{"compound": "TaVC2", "space_group": "P4/mmm", "method": "GGA-PBEsol", "cell volume per atom [Å3/atom]": 10.0}
{"compound": "CdHg2ZnTe4", "space_group": "P-4m2", "method": "r²SCAN+rVV10+SOC", "cell volume per atom [Å3/atom]": 32.8}
{"compound": "Au4Mg3In5", "space_group": "P-43m", "method": "HISS", "cell volume per atom [Å3/atom]": 22.7}
{"compound": "Y2NBi", "space_group": "P4/nmm", "system": "(110) in-plane biaxial strain of -1%", "method": "HSE12+SOC", "cell volume per atom [Å3/atom]": 22.8}
{"compound": "SrMg4O5", "space_group": "C2/m", "method": "GGA-PBEsol", "cell volume per atom [Å3/atom]": 11.1}
{"compound": "CaZrB4", "space_group": "P6/mmm", "method": "HSE", "cell volume per atom [Å3/atom]": 11.1}
{"compound": "Au5Ag", "space_group": "Cmmm", "method": "r²SCAN", "cell volume per atom [Å3/atom]": 17.5}
{"compound": "RbMnSe2", "space_group": "I-4m2", "method": "PET-OMat-S (machine-learned potential)", "cell volume per atom [Å3/atom]": 28.9}
{"compound": "GaAlN2", "space_group": "P4/mmm", "system": "at 3 GPa", "method": "r²SCAN", "cell volume per atom [Å3/atom]": 8.8}
{"compound": "TiRu", "space_group": "P4/mmm", "expt.": "TiRu (Pm-3m): volume 14.47 Å³/atom (diffraction)", "method": "optB88-vdW", "cell volume per atom [Å3/atom]": 14.5}
{"compound": "WMoRu5Ag", "space_group": "Amm2", "method": "r²SCAN", "cell volume per atom [Å3/atom]": 14.3}
{"compound": "Be2CdZnSe4", "space_group": "P3m1", "method": "GAM", "cell volume per atom [Å3/atom]": 23.0}
{"compound": "AgAlTe2", "space_group": "Pmn21", "expt.": "AgAlTe2 (I-42d): volume 29.31 Å³/atom (diffraction)", "method": "r²SCAN+SOC", "cell volume per atom [Å3/atom]": 31.1}
{"compound": "MoP", "space_group": "Cmcm", "expt.": "MoP (P-6m2): volume 14.35 Å³/atom (diffraction)", "method": "r²SCAN-L", "cell volume per atom [Å3/atom]": 14.3}
{"compound": "Ag3Sn", "space_group": "Pm-3m", "expt.": "Ag3Sn (Pmmn): volume 18.49 Å³/atom (diffraction)", "method": "mBEEF", "cell volume per atom [Å3/atom]": 18.8}
{"compound": "InVO4", "space_group": "Cmcm", "expt.": "volume 13.53 Å³/atom (diffraction)", "method": "PET-OMAD-S+D3(BJ) (machine-learned potential)", "cell volume per atom [Å3/atom]": 13.3}
{"compound": "Al4As3Sb", "space_group": "P3m1", "method": "PET-OMat-S (machine-learned potential)", "cell volume per atom [Å3/atom]": 25.1}
{"compound": "LuWO4", "space_group": "P2/c", "system": "at p = 15 GPa", "method": "BEEF-vdW", "cell volume per atom [Å3/atom]": 11.3}
{"compound": "Mg2Pb3S3Se2", "space_group": "R-3m", "method": "r²SCAN+SOC", "cell volume per atom [Å3/atom]": 24.1}
{"compound": "Ti5Pd", "space_group": "P4/mmm", "method": "GGA-PBEsol", "cell volume per atom [Å3/atom]": 16.2}
{"compound": "Ag9Li", "space_group": "P4/mmm", "method": "GGA-PBEsol", "cell volume per atom [Å3/atom]": 16.4}
{"compound": "ZnCd3S4", "space_group": "P-43m", "method": "PET-OMAD-S (machine-learned potential)", "cell volume per atom [Å3/atom]": 23.2}
{"compound": "CdZn5S4Se2", "space_group": "P3m1", "method": "Stillinger-Weber (force field)", "cell volume per atom [Å3/atom]": 21.6}
{"compound": "Zr2PSe2", "space_group": "C2/m", "method": "rVV10", "cell volume per atom [Å3/atom]": 22.9}
{"compound": "IrNi2Cu", "space_group": "P4/mmm", "method": "HSE", "cell volume per atom [Å3/atom]": 11.8}
{"compound": "BeCdHgS3", "space_group": "Cm", "method": "r²SCAN", "cell volume per atom [Å3/atom]": 21.7}
{"compound": "ZnSe", "space_group": "Fm-3m", "expt.": "ZnSe (F-43m): volume 22.76 Å³/atom (diffraction)", "method": "GGA-PBEsol", "cell volume per atom [Å3/atom]": 18.3}
{"compound": "CeZrPd2Sb2", "space_group": "C2/m", "method": "SevenNet-l3i5 (machine-learned potential)", "cell volume per atom [Å3/atom]": 22.2}
{"compound": "LuAuF6", "space_group": "R-3", "method": "r²SCAN", "remark": "doubtful: it relaxed to a cell whose proportions differ from the given one's by over 8%", "cell volume per atom [Å3/atom]": 15.8}
{"compound": "Y2Si2S7", "space_group": "C2/m", "method": "r²SCAN", "cell volume per atom [Å3/atom]": 24.5}
{"compound": "K3LuBrCl5", "space_group": "P1", "method": "r²SCAN+D3(BJ)-ATM+SOC", "cell volume per atom [Å3/atom]": 31.7}
{"compound": "ZnAl4As4Se", "space_group": "R3m", "method": "r²SCAN", "cell volume per atom [Å3/atom]": 22.9}